DFT results

Zn₆SeSTe₄ (#23), -1.6% biaxial strain in the (010) plane by PET-OMat-S+D3(BJ) (machine-learned potential) (remark: without LO-TO splitting) -> top zone-centre optical mode 281 1/cm
CuIn₂Cl₄ (#12) by HSE06 -> electronic density of states near the Fermi level (within about 0.2 eV) 0.264 states/eV per atom
Sc₂Al₂BiSb (#107) by PET-OMat-S (machine-learned potential) -> B0 59 GPa
ScZr₄TiSi₄ (#83) by HISS+SOC -> electronic density of states near the Fermi level (within about 0.2 eV) 0.549 states/eV per atom
La₂AlCd (#123) by r2SCAN -> ΔHf -0.39 eV atom⁻¹
TiSi2-type titanium digermanide, +0.5% biaxial strain in the (001) plane by PBEsol -> frequency of the lowest Γ-point optical mode (negative values denote imaginary frequencies) 91.62 1/cm
HfZr₂Ga₃Al₆ (#69) by PBEsol -> cell volume per atom 17.1 A^3/atom
Ba₃Y₄O₉ (#146) by r2SCAN -> crystal density 5.555 g/cc, mean nearest-neighbour (NN) spacing 2.307 angstrom, lattice parameter along the a axis 6.095 angstrom, cell parameter along the c axis 25.41 angstrom, average bond length from Ba to its 3 closest atoms 2.680 angstrom [lab value: a = 6.11, c = 25.187 Å (293 K, X-ray and neutron powder diffraction)]